Computed values

With SevenNet-0+D3(BJ) (machine-learned potential), we obtain for RbZnSb [P63/mmc] (remark: without LO-TO splitting) a maximum zone-center phonon frequency (no LO-TO splitting) of 158 cm-1. Calculations on K2CdThTe4 [P2/m] with DFT-PBEsol (remark: without LO-TO splitting) yield a maximum zone-center phonon frequency (no LO-TO splitting) of 147 cm-1. With hybrid DFT (HSE06), we obtain for Cu2NiPt [P4/mmm] (keeping the Cu2NiCo lattice) (remark: doubtful; without LO-TO splitting) a maximum zone-center phonon frequency (no LO-TO splitting) of 267 cm-1. With MACE-MPA-0 (machine-learned potential), we obtain for Lu2CuO4 [Cmce] (keeping the La2CuO4 lattice) (remark: without LO-TO splitting) a maximum zone-center phonon frequency (no LO-TO splitting) of 555 cm-1. With PET-OMat-S (machine-learned potential), we obtain for L12 Pt3Sn [Pm-3m] (+1% biaxial strain in the (001) plane) (remark: without LO-TO splitting) a maximum zone-center phonon frequency (no LO-TO splitting) of 166 cm-1. Calculations on SrPdAl3 [I4mm] (shear strain of +3.38% between the [001] and [110] directions) with hybrid DFT (HSE06) (remark: without LO-TO splitting) yield a maximum zone-center phonon frequency (no LO-TO splitting) of 293 cm-1. Calculations on LiPtH [P4/mmm] with BEEF-vdW (remark: without LO-TO splitting) yield a maximum zone-center phonon frequency (no LO-TO splitting) of 914 cm-1. With HSE03, we obtain for CsCl-type RhIn (-3% equibiaxial strain in (001)) (remark: without LO-TO splitting) a maximum zone-center phonon frequency (no LO-TO splitting) of 184 cm-1. With rVV10, we obtain for Cd2MnI5Cl [Cm] (+3% uniaxial strain along [100]) (remark: without LO-TO splitting) a maximum zone-center phonon frequency (no LO-TO splitting) of 185 cm-1. Calculations on RhAsSe [P2_13] with DFT-PBEsol (remark: without LO-TO splitting) yield a maximum zone-center phonon frequency (no LO-TO splitting) of 276 cm-1. Calculations on wolframite indium orthotantalate (shear strain of +4.5% between the [100] and [010] directions) with DFT-PBEsol (remark: without LO-TO splitting) yield a maximum zone-center phonon frequency (no LO-TO splitting) of 805 cm-1. When unstrained InTaO4 (P2/c) is measured, the highest zone-centre phonon is 829 cm⁻¹ (powder, Raman scattering). Calculations on Sn2As2Te5 [P-3m1] (-2% equibiaxial strain in (0001)) with r²SCAN+rVV10 (remark: without LO-TO splitting) yield a maximum zone-center phonon frequency (no LO-TO splitting) of 190 cm-1. With hybrid DFT (HSE06), we obtain for HfSn3Zr4N2 [Fmmm] (remark: without LO-TO splitting) a maximum zone-center phonon frequency (no LO-TO splitting) of 571 cm-1. Calculations on Ba3HfZrTiO9 [P3m1] (-1% equibiaxial strain in (0001)) with PET-OMat-S+D3(BJ) (machine-learned potential) (remark: without LO-TO splitting) yield a maximum zone-center phonon frequency (no LO-TO splitting) of 792 cm-1. With DFT-PBEsol, we obtain for Al3B2P5 [Imm2] (remark: without LO-TO splitting) a maximum zone-center phonon frequency (no LO-TO splitting) of 680 cm-1. Calculations on AlGaNb2O8 [Cm] with DFT-PBEsol (remark: without LO-TO splitting) yield a maximum zone-center phonon frequency (no LO-TO splitting) of 913 cm-1. With PET-OMAD-S (machine-learned potential), we obtain for Y3GaSe2 [Immm] (-1% equibiaxial strain in (001)) (remark: without LO-TO splitting) a maximum zone-center phonon frequency (no LO-TO splitting) of 208 cm-1. With GAM, we obtain for ZrV4Mo [F-43m] (remark: without LO-TO splitting) a maximum zone-center phonon frequency (no LO-TO splitting) of 365 cm-1. With DFT-PBEsol, we obtain for LaCuS2 [R-3m] (remark: without LO-TO splitting) a maximum zone-center phonon frequency (no LO-TO splitting) of 422 cm-1. Calculations on rutile ruthenia (-0.75% equibiaxial strain in (001)) with GFN1-xTB (tight binding) (remark: without LO-TO splitting) yield a maximum zone-center phonon frequency (no LO-TO splitting) of 554 cm-1. Measurements on unstrained RuO2 (rutile, P42/mnm) find a highest zone-centre phonon of 716 cm⁻¹ (single crystal, B2g, highest of Raman-active modes only, Raman scattering). With GFN1-xTB (tight binding), we obtain for AlGa3P4 [P3m1] (+5.4% shear strain between [0001] and [1-100]) (remark: without LO-TO splitting) a maximum zone-center phonon frequency (no LO-TO splitting) of 382 cm-1. With EAM (force field), we obtain for Mg3Pd6Ag2Au [C2/m] (+1.6% biaxial strain in the (001) plane) (remark: doubtful: it relaxed to a cell whose proportions differ from the given one's by over 8%; without LO-TO splitting) a maximum zone-center phonon frequency (no LO-TO splitting) of 335 cm-1. Calculations on In2Al3AsP4 [R3m] with DFT-PBEsol (remark: without LO-TO splitting) yield a maximum zone-center phonon frequency (no LO-TO splitting) of 453 cm-1. With hybrid DFT (HSE06), we obtain for CaZn3SeTeS2 [Pmm2] (remark: without LO-TO splitting) a maximum zone-center phonon frequency (no LO-TO splitting) of 313 cm-1.